Simulation summary

GaAl7As8 (Amm2), Si substituting for Al (site 4 of 4), 1 in 21
functional: DFT (PBEsol)
remark: doubtful
substitution energy E_sub: 1.57 eV

RhMnSrGe2 (I-4m2), (100) face, 6.2 Å film
functional: DFT (PBEsol)
WF: 3.69 eV

Zn3PtY2 (Pmm2)
functional: vdW-DF3-opt1
density of states within about 0.4 eV of the Fermi energy: 0.647 states/eV per atom

PtNiAgAl3 (P3m1), (11-20) surface, 8.6 Å film
functional: hybrid DFT (HSE06)
calculated energy gap: 0.00 eV

NiCo4Nb (F-43m), hafnium substitutional on niobium, 1 in 4
functional: HISS
density of states within about 0.4 eV of the Fermi energy: 0.309 states/eV per atom
spin polarisation in the vicinity of the Fermi level: 4.40 %
maximum atom-resolved spin moment: 1.891 μ_B

Y4CSn2 (I4/mmm), neutral vacant carbon site, 35-atom cell, from the pure elements
functional: r2SCAN+D3(BJ)
defect formation energy: 1.81 eV

CoMoVTi (P4mm), (110) face, 10.6 Å film
functional: DFT (LDA)
remark: doubtful: it includes the strain energy of another functional's geometry
specific surface energy: 2.69 J m⁻²

Al2Ru (I4/mmm), vanadium substitutional on aluminum, 1 in 18
functional: hybrid DFT (HSE06)
remark: doubtful: the moment doesn't fit the electron count, so bands are partly filled on this k-mesh
calculated largest Eg near the Fermi energy: 0.464 eV
calculated E_gap (HOMO-LUMO): 0.000 eV
total spin magnetic moment of the cell: 2.5 μ_B
maximum atom-resolved spin moment: 2.186 μ_B
measured: undoped Al2Ru (Fddd): band gap = 0.3 eV (polycrystal, 95% dense, Arrhenius fit of resistivity above 500 K)